DFT results

When MgZnTe2 [#115] ((2,2) superlattice) is calculated with DFT-r2SCAN, the ρ_calc is 4.603 g/cm^3, the avg. NN distance r_NN is 2.710 Å, the lattice parameter along the a axis is 4.431 Å, the cell length c is 12.67 Å, the average distance d_avg from Zn to the 4 nearest atoms is 2.669 Å and the average distance d_avg from Mg to the 4 nearest atoms is 2.780 Å.
When YInGe2O7 [#5] is calculated with AM05, the CBM effective mass is 0.35 m₀.
When CaO2 [#63] ((001) in-plane biaxial strain of -1.5%) is calculated with AM05, the calculated band-gap energy is 2.42 eV.
We ran SOGGA on rocksalt ScN [#225] (uniaxial strain ∥ [111]: +1.5%) and found that its cell volume per atom is 11.2 Å³ per atom. As measured, unstrained ScN (Fm-3m) has a volume of 10.94 Å³/atom (diffraction).
We ran MS0 on Zr4CP3 [#221] (remark: doubtful: the cell and its end members may not have kept one structure) and found that its mixing enthalpy with respect to Fm-3m ZrC and Fm-3m ZrP is 173.3 meV/atom.
We ran rev-vdW-DF2 on Ag2HgGeTe4 [#121] ((100) in-plane biaxial strain of +0.5%) and found that its calculated band-gap energy is 0.00 eV.
We ran BEEF-vdW on Rb2SiF2Cl4 [C2/m] and found that its ΔH_f is -2.18 eV/atom.
We ran SevenNet-0 (machine-learned potential) on Al3Cu2Ni [#74] and found that its ΔH_f is -0.30 eV/atom.
We ran MACE-MPA-0 (machine-learned potential) on LiIr2 [#227] and found that its lowest optical phonon frequency at Γ (imaginary shown as negative) is -42.99 1/cm.
We ran MACE-MPA-0 (machine-learned potential) on VFeCoSi [F-43m] and found that its cell volume per atom is 11.0 Å³ per atom.
We ran MACE-MPA-0+D3(BJ) (machine-learned potential) on Ba2AlTaO6 [Fm-3m] and found that its incompressibility is 170 GPa.
When ScTiRh [P-62m] is calculated with DFT-PBEsol, the density of states within about 0.2 eV of the Fermi energy is 1.236 states/eV per atom, the shear modulus (VRH average) is 30.08 GPa, the E_VRH is 83.68 GPa, the C11 is 169.0 GPa, the C12 is 123.0 GPa and the C13 is 99.32 GPa.
We ran DFT-r2SCAN on CaCdOTe [P63mc] and found that its CBM effective mass is 0.23 m₀.
When Hf3TiPd2 [#99] is calculated with DFT-PBEsol, the density of states within about 0.2 eV of the Fermi energy is 0.656 states/eV per atom, the shear modulus (VRH average) is 62.60 GPa, the E_VRH is 164.8 GPa, the C11 is 237.1 GPa, the C12 is 97.16 GPa and the C13 is 126.0 GPa.
We ran HISS on CaTiPt2Ga [#119] (remark: without LO-TO splitting) and found that its ω_max(Γ) is 259 1/cm.
We ran PET-OMat-S (machine-learned potential) on NbV3Au3 [#183] (remark: not the ground state) and found that its shear modulus (VRH average) is 54.39 GPa, its E_VRH is 144.2 GPa, its highest Gamma-point phonon wavenumber of the calculated cell is 302.4 1/cm, its VRH Poisson's ratio is 0.325, its longitudinal wave velocity of the polycrystalline aggregate is 4.237 km/s and its S-wave velocity of the polycrystalline material is 2.156 km/s.
We ran r2SCAN+rVV10 on B4P2BiSb [P-4m2] and found that its calculated band-gap energy is 0.30 eV.
When BeMgSe2 [P-4m2] is calculated with DFT-r2SCAN, the lowest optical phonon frequency at Γ (imaginary shown as negative) is 108.5 1/cm, the ⟨ε_∞⟩ is 4.923, the long-wavelength refractive index n_∞ averaged over polarisation directions is 2.219 and the linear birefringence (e-ray index minus o-ray index) is -0.009.
When K2TaNbO6 [#160] is calculated with DFT-PBEsol, the ΔH_f is -2.70 eV/atom.
When Ti2VB6 [P6/mmm] is calculated with PBEsol+DMFT, the largest long-lived d-shell local moment in the paramagnetic state is 0.135 μB, the maximum instantaneous local moment of a d shell is 1.778 μB and the QP mass enhancement is 1.150.
When TaRuFe4 [F-43m] is calculated with DFT-PBEsol, the cell volume per atom is 12.0 Å³ per atom.
We ran HSE06+D3(BJ) on IBr [#14] (using the ICl cell parameters) and found that its lowest optical phonon frequency at Γ (imaginary shown as negative) is 18.37 1/cm.
We ran SCAN0 on YSc2InN4 [#25] ((010) in-plane biaxial strain of -2%) and found that its calculated minimum direct band gap is 2.870 eV.
When GaAlBP3 [C2221] is calculated with DFT-PBEsol, the harmonic mean of the directional hole effective masses is 0.375 m₀, the shear modulus (VRH average) is 67.61 GPa, the E_VRH is 166.9 GPa, the VRH Poisson's ratio is 0.235 and the theoretical Vickers hardness (H_v, empirical model) is 10.21 GPa.
We ran MACE-MPA-0 (machine-learned potential) on NaLiCdO2 [#156] (+3% biaxial (11-20) strain at constant perpendicular cell length) and found that its strain-induced change in total energy is 8.954 meV/atom and its mean in-plane stress σ_∥ (positive = tensile) is 3.342 GPa.
When Li3LaSb2 [P-3m1] (on the lattice of Li3LaBi2) is calculated with SevenNet-l3i5 (machine-learned potential), the lowest optical phonon frequency at Γ (imaginary shown as negative) is 65.16 1/cm.
We ran MACE-MPA-0+D3(BJ) (machine-learned potential) on Y4O4IBr3 [Cm] and found that its cell volume per atom is 21.8 Å³ per atom.
When ScInAlN3 [#156] is calculated with PET-OMAD-S (machine-learned potential), the cell volume per atom is 10.7 Å³ per atom.
When InGaN2 [#156] (under an applied pressure of 6 GPa) is calculated with vdW-DF-C09, the cell volume per atom is 13.2 Å³ per atom.
We ran LDA (VWN) on Zr4GeSi [#97] (-4.5% biaxial (100) strain at constant perpendicular cell length) and found that its density of states within about 0.2 eV of the Fermi energy is 0.469 states/eV per atom.
When CuAuIn [#74] is calculated with BLYP, the calculated band-gap energy is 0.00 eV.
When KBaV2O6 [#225] is calculated with DFT-HSE06, the lowest optical phonon frequency at Γ (imaginary shown as negative) is -291.8 1/cm.